| compound | symmetry | system | observed | theory | volume [Å³ per atom] |
|---|---|---|---|---|---|
| In3Ag4 | I4mm | - | - | GGA-PBEsol | 19.7 |
| Sn4Se3Te | Cmmm | -1.2% biaxial strain in the (010) plane | - | PET-OMat-S (machine-learned potential) | 28.4 |
| PbCuSc | P-62m | (10-10)-plane biaxial strain: -1.6% | - | r2SCAN meta-GGA | 19.6 |
| Ni5CoCu4Bi2 | Cm | - | - | MACE-MPA-0 (machine-learned potential) | 14.0 |
| WMoCa6O12 | R-3 | uniaxially strained by +1% along [11-20] | - | GGA-PBEsol | 13.8 |
| rhombohedral molybdenum disulfide | - | - | volume = 17.61 Å³/atom (diffraction) | PET-OMAD-S+D3(BJ) (machine-learned potential) | 16.2 |
| Ge3Si2C | Cm | +1% biaxial strain in the (001) plane | - | PET-OMat-S (machine-learned potential) | 18.2 |
| Y2S3 (yttrium sulfide) | Fddd | (001)-plane biaxial strain: +1% | unstrained Y2S3 (P21/m): volume = 23.57 Å³/atom (293 K, diffraction) | GGA-PBEsol | 25.4 |
| ordered Ta0.5Nb0.5Pd3 | P-6m2 | - | - | PET-OMat-S (machine-learned potential) | 15.6 |
| Chevrel-phase Mo6US8 | - | (10-10)-plane biaxial strain: +1% | - | PET-OMat-S (machine-learned potential) | 18.2 |
| SnNi6Ca2C | R-3m | (0001)-plane biaxial strain: -1.2% | - | GGA-PBEsol | 14.5 |
| TaNi2Zn3 | P4/mmm | - | - | r2SCAN meta-GGA | 12.9 |
| chalcopyrite magnesium silicon phosphide | I-42d | - | volume = 20.65 Å³/atom (diffraction) | HSE06 hybrid DFT | 20.7 |
| GaV3O8 | Cm | without spin polarization | - | GGA-PBEsol | 11.1 |
| Ag3Au8 | C2/m | (001)-plane biaxial strain: +3% | - | GGA-PBEsol | 17.1 |
| In6NSb5 | Pmmm | - | - | PET-OMat-S (machine-learned potential) | 26.4 |
| GaNa4Cl5 | C2/m | - | - | r2SCAN meta-GGA | 23.0 |
| Zn3Co2MgSi2 | P3m1 | - | - | r2SCAN meta-GGA | 13.5 |
| ScYLi2Te4 | P2/m | - | - | r2SCAN meta-GGA | 27.6 |
| Al2CdB6 | P6/mmm | - | - | r2SCAN meta-GGA | 9.4 |
| Zr4N2SbS | P-6m2 | - | - | r2SCAN meta-GGA | 16.2 |
| In3Pt2Nd3 | P-62m | - | - | SevenNet-0 (machine-learned potential) | 25.5 |
| Ag4Si2TeSe5 | Cm | - | - | r2SCAN meta-GGA | 25.7 |
| Au2V | Cmcm | (010)-plane biaxial strain: +2.4% | unstrained Au2V (Cmcm): volume = 15.93 Å³/atom (diffraction) | r2SCAN meta-GGA | 17.2 |